Simulation summary

[PBE] Al1 F6 Ga1 (#148): ε_s = 6
[PBE] As1 B2 N1 (#115), uniaxially strained by -3% along [110]: cell volume per atom = 10 Å³ per atom
[r2SCAN] Cu2 Mg1 (#191), cell parameters taken from LaCu2: elastic-constant Debye temperature T_D = 155.6 K [experimental value: unstrained Cu2 Mg1 (C15, Fd-3m): Debye temperature 332 K]
[r2SCAN] body-centered cubic K, (110)-plane biaxial strain: -0.8%: calculated E_g = 0.0 eV [experimental value: unstrained K (bcc, Im-3m): band gap 0 eV (a metal, no gap)]
[GW (G0W0@PBEsol)] zincblende ZnO: calculated E_g = 1.9 eV [experimental value: band gap 3.27 eV (zinc blende)]
[WC] Pd (Fm-3m): density of states N(E) averaged over approximately E_F ± 0.2 eV = 2.115 states/eV per atom, Fermi-surface average of v_F = 2.956 10⁵ m/s, Drude plasma energy ħω_p averaged over directions = 7.460 eV, direction-averaged ρλ = 4.087 10⁻¹⁶ Ω m² [experimental value: plasma energy 6.5 eV (crystalline, Drude range up to 0.16 eV, damping 0.16 eV, optical)]
[GW (G0W0@PBE)] diamond cubic Si (Fd-3m): calculated minimum direct energy gap = 3.181 eV [experimental value: smallest direct gap 3.38 eV (298 K, approximate, transition at zone centre, electromodulation reflectance)]
[PBEsol] Lu2 Na3 S6 Y1 (#12): directional harmonic mean hole mass ⟨1/m_h*⟩⁻¹ = 0.499 m_0, polycrystalline shear modulus in the Voigt-Reuss-Hill approximation = 33.58 GPa, VRH Young's modulus = 82.50 GPa, highest phonon frequency at q = 0 for the cell used in the calculation = 280.1 cm⁻¹, formation energy referenced to the R-3m phases of NaYS2 and NaLuS2 = 0.809 meV/atom, ν (Hill average) = 0.228
[PBEsol] ferroelectric NaNO2, (010)-plane biaxial strain: +0.5%: cell volume per atom = 13 Å³ per atom [experimental value: unstrained NaNO2 (Imm2): volume 13.00 Å³/atom (30 K, diffraction)]
[LAK] Pb1 Se3 Ti1 (#99): E_f = -0.9 eV/atom
[PBEsol] Zr2NbCN2 (I4mm) (remark: without LO-TO splitting): highest Γ-point phonon frequency = 605 cm⁻¹
[HSE06@PBE] Ga1 H1 Sn1 Sr1 (#156), (0001)-plane biaxial strain: +0.8%: calculated minimum direct energy gap = 1.126 eV
[PBEsol+SOC] C2 Mo1 V1 (#164): density of states N(E) averaged over approximately E_F ± 0.2 eV = 0.719 states/eV per atom, Fermi-surface average of v_F = 3.110 10⁵ m/s
[PBEsol] C2 Cd1 O6 Zn1 (#148): isotropic aggregate V_S = 3.042 km s⁻¹, elastic-constant Debye temperature T_D = 466.0 K
[LDA (VWN)] wurtzite AlN (P63mc), +4.5% biaxial strain in the (0001) plane, other dimensions held: calculated minimum direct energy gap = 3.240 eV [experimental value: unstrained AlN (2H, P63mc): band gap 6.2 eV (300 K)]
[PBEsol] α-Zr (#194), under 4 GPa: resistivity–mean free path product in the basal plane = 13.65 10⁻¹⁶ Ω m², ρ_0 × λ (∥ c) = 8.863 10⁻¹⁶ Ω m²
[r2SCAN] Al1 Sb1, (001)-plane biaxial strain: +1.5%: calculated minimum direct energy gap = 1.772 eV [experimental value: Al1 Sb1 (F-43m): smallest direct gap 2.22 eV (single crystal, 300 K, p-type, electroreflectance)]
[PET-MAD-S 1.6 (machine-learned potential)] Cu1 Pt1 (#187): E_f = -0.2 eV/atom
[WC] Cd3 V1 (#139): magnetic moment = 0.8 μ_B/atom
[PET-OMat-S (machine-learned potential)] NiAs-type IrSn: cell volume per atom = 20 Å³ per atom [experimental value: volume 19.05 Å³/atom (diffraction)]
[PBEsol] ZnSiN2 (R-3m), -1.5% uniaxial strain along [1-100]: longitudinal acoustic velocity (polycrystalline average) = 8.547 km s⁻¹, isotropic aggregate V_S = 4.674 km s⁻¹, elastic-constant Debye temperature T_D = 761.7 K
[LDA] L12 HfAl3 (#221) (remark: without LO-TO splitting): highest Γ-point phonon frequency = 324 cm⁻¹
[WC] C1 N1 Nb1 Ta1 (#156): cell volume per atom = 13 Å³ per atom
[PBEsol] Na1 Se2 Y1 (#166), (0001)-plane biaxial strain: -0.8%: cell volume per atom = 25 Å³ per atom